DFT results

[DFT (PBEsol)] ordered Cs0.5Rb0.5AgBr3 in I-4m2 (remark: doubtful: the k-mesh, or the interpolation on it, may be too coarse): volume = 30.2 Å³/atom
[PET-OMAD-S+D3(BJ) (machine-learned potential)] C10H12N2O8S2 in P-1, at 1 GPa: volume = 9.5 Å³/atom; vs experiment: C10H12N2O8S2 (P-1) at ambient pressure: volume 10.53 Å³/atom (diffraction)
[DFT (PBEsol)] Bi2Mo2O7 in Fd-3m: volume = 12.9 Å³/atom
[Hartree-Fock] ScIn2AlGaN5 in Cm: volume = 13.4 Å³/atom
[r2SCAN+D3(BJ)] C2N2S3 in Pnma: volume = 18.8 Å³/atom; vs experiment: volume 19.37 Å³/atom (diffraction)
[PET-OMat-S (machine-learned potential)] Ag5Al2 in P-1: volume = 17.1 Å³/atom
[MACE-MPA-0 (machine-learned potential)] HfTa2Si2 in P4/mbm: volume = 16.2 Å³/atom
[HISS] Ba3MgTa2O9 in P-3m1: volume = 13.5 Å³/atom; vs experiment: volume 13.65 Å³/atom (diffraction)
[SCAN+rVV10] C3H12BN in R3m, at 3 GPa: volume = 6.4 Å³/atom
[HSEsol] LaGaO3 in Imma: volume = 11.4 Å³/atom; vs experiment: LaGaO3 (Pnma): volume 11.74 Å³/atom (diffraction)
[r2SCAN meta-GGA] ordered GeTe0.5S1.5 in C2, +0.5% uniaxial strain along [010]: volume = 27.5 Å³/atom
[DFT (PBEsol)] Co8NiPt in P3m1: volume = 11.0 Å³/atom
[DFT (PBEsol)] Mg2Pb5S5Se2 in Cm: volume = 24.1 Å³/atom
[r2SCAN meta-GGA] VSnS3Se in Ima2, +1% biaxial strain in the (001) plane: volume = 22.6 Å³/atom
[DFT (PBEsol)] NiIn2O4 in Fd-3m, spins ferromagnetic: volume = 12.6 Å³/atom
[HSE06+D3] tetragonal CHN, at 3 GPa: volume = 10.8 Å³/atom
[PET-OMat-S (machine-learned potential)] K2WF6 in P-62m: volume = 15.4 Å³/atom
[DFT (PBEsol)] Mo2RuNiSi2 in F-43m: volume = 15.0 Å³/atom
[DFT (PBEsol)] Nb2RuPd3Si4 in P-4m2, at 15 GPa: volume = 14.1 Å³/atom
[HSE06 hybrid DFT] BeAg2SiS4 in C2, C2 order: volume = 19.6 Å³/atom
[SevenNet-l3i5 (machine-learned potential)] Cu6AlSn in P-6m2: volume = 13.4 Å³/atom
[r2SCAN+rVV10] ordered SnSe0.5Te0.5 in Cm: volume = 30.0 Å³/atom
[DFT (PBEsol)] TiCo4Ni3 in I4/mmm, at 9 GPa: volume = 10.5 Å³/atom
[PET-MAD-S 1.6 (machine-learned potential)] Mo3Sb in Pm-3n, +1% biaxial strain in the (001) plane: volume = 16.8 Å³/atom